First-principles data

PBE gives TaWAl [#156] a net magnetic moment of 0.00 μB/atom.
r²SCAN+U gives Fe2TeF4 [#139] a largest atomic moment of 3.76 μB, a magnetisation of 0.00 T and a lead of parallel spins over the best other order of -237 meV per magnetic atom.
r2SCAN predicts that potassium tin iodide (KSnI3) [#148] has a formation energy of -0.98 eV/atom.
r2SCAN gives TiCrB4 [#51] (remark: the magnetic order is undecided) a net magnetic moment of 0.32 μB/atom.
r2SCAN gives MgTa2S4 [#58] a volume of 17.9 Å³/atom.
r²SCAN+rVV10 predicts that CsTlBr4 [I41/a] has a volume of 40.6 Å³/atom.
r2SCAN predicts that LiLuC [#129] has a volume of 12.7 Å³/atom.
r²SCAN+rVV10 gives antimony trifluoride (SbF3) [#160] a volume of 15.8 Å³/atom. Experiment gives SbF3 (Ama2) a volume of 16.76 Å³/atom (diffraction).
r2SCAN gives AgCuRu2O6 [#71] a formation energy of -0.88 eV/atom.
r²SCAN+rVV10 gives Rb2Ac3AsS4 [#194] (remark: the crystal is unstable) an energy to give off solid S of 3.11 eV per S atom.
HSE06 predicts that potassium pyrosulfate (K2S2O7) [#5] has a formation energy of -1.71 eV/atom. In experiments on K2S2O7 (C2/c), the formation enthalpy is -1986.6 kJ/mol (298 K).
r²SCAN+D4 predicts that silicon dichloride (SiCl2) [#12] has a net magnetic moment of 0.00 μB/atom.